DFT results

Crystal  Symmetry  Theory  Calculated direct gap Eg,dir with spin-orbit coupling included [eV]  experiment
Hg3Se2Cl2  I213  r2SCAN+rVV10  2.28  band gap = 3.2 eV (diffuse reflectance)
In2MgTe4  I-4, tetragonal  r2SCAN+rVV10  1.43  -
rhombohedral USrO4  -  r2SCAN meta-GGA  2.40  -
PtBa3O4  I4/mmm, tetragonal  r2SCAN meta-GGA  1.98  -
BiAs3S6  P21/m  r2SCAN+rVV10  1.03  -
ZnSb2F12  P-1, triclinic  r2SCAN+rVV10  5.09  -
GaCuI4  I-4, tetragonal  r2SCAN+rVV10  1.86  -
Ba3SrTa2O9  P63/m  r2SCAN meta-GGA  4.63  -
Ba2P7I  P21/m, monoclinic  r2SCAN+rVV10  2.05  -
Ag5CsTe3  P42/mnm, tetragonal  r2SCAN+rVV10  0.08  -
TaOF3  Cmcm, orthorhombic  r2SCAN+rVV10  3.74  -
Bi4SiSe7  P-3m1, trigonal  r2SCAN+rVV10  0.10  -
Ba3Se4I2  C2/c  r2SCAN+rVV10  2.03  -
SbAsO4  P21/m, monoclinic  r2SCAN+rVV10  4.04  -
BiGeSbO6  P312, trigonal  r2SCAN meta-GGA  2.83  -
TaSc3O7  Cmcm, orthorhombic  r2SCAN meta-GGA  3.62  -
AgI  F-43m, cubic  r2SCAN+rVV10  1.53  band gap = 2.8 eV (zincblende)
SnPtS4  P2/m, monoclinic  r2SCAN+rVV10  1.59  -
Pb3Mg3TeO14P2  P321, trigonal  r2SCAN meta-GGA  3.84  -
AlAgSiTe4  I-4, tetragonal  r2SCAN+rVV10  1.81  -
TlCl2  I41/a, tetragonal  r2SCAN+rVV10  2.37  -
ordered Hg0.5Cd0.5O  R-3m, rhombohedral  r2SCAN meta-GGA  0.95  -